## NiSi (nickel monosilicide) (F-43m, no. 216), pressure: 12 GPa
RPBE results
DOS near EF (about ±0.2 eV): 0.457 states/eV per atom
mean magnitude of the group velocity on the Fermi surface: 8.794 10⁵ m/s

## GaAl2N3 (C222), at 2.5 GPa
DFT (LDA) results
computed direct gap Eg,dir: 3.411 eV
lab value: GaAl2N3 (alloy, P63mc): band gap 4.87 eV (film, optical transmittance and reflectance)

## BiSbTe3 (Cm, no. 8), Cm atomic arrangement with 48% mixed pairs
LAK results
remark: doubtful: it includes the strain energy of another functional's geometry
formation enthalpy: 0.0 eV/atom

## Zn3Rh3Hf2 (P4mm, no. 99), +1% isotropic strain within the (001) plane
DFT-PBE results
DOS near EF (about ±0.2 eV): 0.462 states/eV per atom
elastic strain energy: 1.729 meV atom⁻¹
mean in-plane normal stress in the tension-positive convention: 1.609 GPa

## cubic perovskite bismuth ferrite
DFT-PBEsol results
magnetic moment per atom: 0.6 μB/atom
lab value: BiFeO3 (perovskite): saturation moment per atom 0.01 μB (in a saturating field, 5 K, weak ferromagnetism of canted antiferromagnet, epitaxial film, SQUID magnetometry)

## PdRuSc (Imma, no. 74)
MACE-MPA-0 (machine-learned potential) results
formation enthalpy: -0.5 eV/atom

## ordered RbBa1.5Sr1.5 (R3m, no. 160)
DFT-PBE results
DOS near EF (about ±0.2 eV): 1.450 states/eV per atom

## Y3Ga2ScN6 (Cm, no. 8)
DFT-PBEsol results
formation enthalpy: -1.2 eV/atom